r²SCAN run on TiRuNi2Si8 in P2/m, under 4 GPa finished: lattice constant a = 6.198 Å, lattice constant b = 3.739 Å, lattice constant c = 7.447 Å, density = 4.894 g/cm³, mean distance to the nearest neighbour = 2.322 Å, shortest distance from Ru to its first shell of neighbours = 2.461 Å
rev-vdW-DF2 run on ordered W0.75Mo0.25STe in P3m1, -1% isotropic strain within the (0001) plane finished: lattice constant a = 3.310 Å, lattice constant c = 26.61 Å, density = 8.457 g/cm³, mean distance to the nearest neighbour = 2.551 Å, shortest distance from Mo to its first shell of neighbours = 2.424 Å, longest distance from Mo to its first shell of neighbours = 2.716 Å
PBE run on Rh3AgB4 in Pmm2, uniaxial strain ε = +1% along [001] finished: lattice constant a = 3.602 Å, lattice constant b = 3.734 Å, lattice constant c = 6.371 Å, density = 8.912 g/cm³, mean distance to the nearest neighbour = 2.066 Å, shortest distance from Ag to its first shell of neighbours = 2.370 Å
r²SCAN run on K5F3Cl2 in R-3m, under 3 GPa finished: lattice constant a = 3.909 Å, lattice constant c = 47.88 Å, density = 2.542 g/cm³, mean distance to the nearest neighbour = 2.706 Å, mean distance from the K site to its 6 nearest neighbours = 2.774 Å
PBEsol run on Ga2AlAs3 in Imm2, +1.6% biaxial strain in the (001) plane finished: lattice constant a = 4.092 Å, lattice constant b = 12.26 Å, lattice constant c = 5.592 Å, density = 4.631 g/cm³, mean distance to the nearest neighbour = 2.474 Å, shortest distance from Al to its first shell of neighbours = 2.471 Å
PBE run on InS in Pnnm finished: lattice constant a = 4.884 Å, lattice constant b = 10.68 Å, lattice constant c = 3.997 Å, density = 4.678 g/cm³, mean distance to the nearest neighbour = 2.544 Å, shortest distance from S to its first shell of neighbours = 2.544 Å; vs observed: a = 4.443, b = 10.642, c = 3.94 Å (diffraction, on the paper's own axes), density = 5.18 g/cm³
PBE run on Ta3S2 in Aem2, +1.5% isotropic strain within the (100) plane finished: lattice constant a = 7.471 Å, lattice constant b = 17.65 Å, lattice constant c = 5.732 Å, density = 10.67 g/cm³, mean distance to the nearest neighbour = 2.500 Å, shortest distance from S to its first shell of neighbours = 2.442 Å; vs observed: Ta3S2 (Aem2): a = 7.478, b = 17.222, c = 5.605 Å (diffraction, on the paper's own axes)
PBE+D3(BJ) run on WMoSe2Te2 in P3m1 finished: lattice constant a = 3.387 Å, lattice constant c = 13.26 Å, density = 8.737 g/cm³, mean distance to the nearest neighbour = 2.599 Å, shortest distance from Te to its first shell of neighbours = 2.708 Å, longest distance from Te to its first shell of neighbours = 2.715 Å
r²SCAN run on HfTiWC in P-6m2 finished: lattice constant a = 3.075 Å, lattice constant c = 14.76 Å, density = 11.60 g/cm³, mean distance to the nearest neighbour = 2.378 Å
PBE run on face-centered cubic Co, ISPIN = 1 finished: lattice constant a = 3.450 Å, density = 9.536 g/cm³, mean distance to the nearest neighbour = 2.439 Å; vs observed: Co (cubic, Fm-3m): density = 8.79 g/cm³ (X-ray); Co (fcc, Fm-3m): a = 3.554 Å (X-ray diffraction)
PBEsol run on Al2NP in R3m, +1% isotropic strain within the (11-20) plane finished: lattice constant a = 3.466 Å, lattice constant c = 17.61 Å, density = 2.712 g/cm³, mean distance to the nearest neighbour = 2.034 Å, shortest distance from Al to its first shell of neighbours = 1.911 Å, longest distance from Al to its first shell of neighbours = 2.079 Å
PBEsol run on IrCoNi2Si4 in Pm, +2.4% isotropic strain within the (001) plane finished: lattice constant a = 5.373 Å, lattice constant b = 3.322 Å, lattice constant c = 5.677 Å, density = 7.881 g/cm³, mean distance to the nearest neighbour = 2.306 Å, shortest distance from Si to its first shell of neighbours = 2.256 Å
r²SCAN run on PbCd5S3Se3 in Cm finished: lattice constant a = 15.57 Å, lattice constant b = 4.310 Å, lattice constant c = 10.39 Å, density = 5.360 g/cm³, mean distance to the nearest neighbour = 2.593 Å, β of the conventional cell = 101.6 °
PBE+U run on CsKCrF6 in P63mc finished: lattice constant a = 6.134 Å, lattice constant c = 10.26 Å
PBE run on Ruddlesden-Popper Sr2HfO4 in I4/mmm, at 4 GPa finished: lattice constant a = 4.074 Å, lattice constant c = 12.70 Å, density = 6.584 g/cm³, mean distance to the nearest neighbour = 2.151 Å, mean distance from the Sr site to its 9 nearest neighbours = 2.779 Å
PBEsol run on Ni3Au in R-3m finished: lattice constant a = 2.638 Å, lattice constant c = 24.64 Å, density = 12.52 g/cm³, mean distance to the nearest neighbour = 2.472 Å, shortest distance from Ni to its first shell of neighbours = 2.417 Å, longest distance from Ni to its first shell of neighbours = 2.700 Å
r²SCAN run on AgCd2CCl in Pmm2, P4mm ordering finished: lattice constant a = 4.574 Å, lattice constant b = 4.574 Å, lattice constant c = 4.428 Å, density = 6.814 g/cm³, mean distance to the nearest neighbour = 2.394 Å
PBE run on InGaO3 in R-3, +2.4% isotropic strain within the (0001) plane finished: lattice constant a = 5.432 Å, lattice constant c = 14.04 Å, density = 6.456 g/cm³, mean distance to the nearest neighbour = 2.039 Å, shortest distance from In to its first shell of neighbours = 2.158 Å, longest distance from In to its first shell of neighbours = 2.319 Å
PBE run on Ga6P5As in P3m1 finished: lattice constant a = 3.907 Å, lattice constant c = 19.33 Å, density = 4.211 g/cm³, mean distance to the nearest neighbour = 2.394 Å
PBE run on Lu3V3C5 in P63/mmc finished: lattice constant a = 3.449 Å, lattice constant c = 28.17 Å
rev-vdW-DF2 run on FeNbS2Te2 in P-6m2 finished: lattice constant a = 3.407 Å, lattice constant c = 12.49 Å, density = 6.189 g/cm³, mean distance to the nearest neighbour = 2.559 Å
rVV10 run on AlB3N4 in R3m, at 1.5 GPa finished: lattice constant a = 2.650 Å, lattice constant c = 37.42 Å, density = 2.528 g/cm³, mean distance to the nearest neighbour = 1.563 Å, shortest distance from B to its first shell of neighbours = 1.530 Å, longest distance from B to its first shell of neighbours = 1.531 Å
rev-vdW-DF2 run on CdI2-type FeBr2 in P-3m1 finished: lattice constant a = 3.674 Å, lattice constant c = 6.214 Å, density = 4.930 g/cm³, mean distance to the nearest neighbour = 2.602 Å, shortest distance from Fe to its first shell of neighbours = 2.602 Å, longest distance from Fe to its first shell of neighbours = 2.602 Å; vs observed: a = 3.74, c = 6.171 Å (hexagonal), density = 4.6 g/cm³
r²SCAN run on Ru4Pt2NiAl7 in P4mm, uniaxial strain ε = +1.2% along [110] finished: lattice constant a = 3.035 Å, lattice constant c = 20.39 Å, density = 9.216 g/cm³, mean distance to the nearest neighbour = 2.545 Å, shortest distance from Ru to its first shell of neighbours = 2.517 Å, longest distance from Ru to its first shell of neighbours = 3.035 Å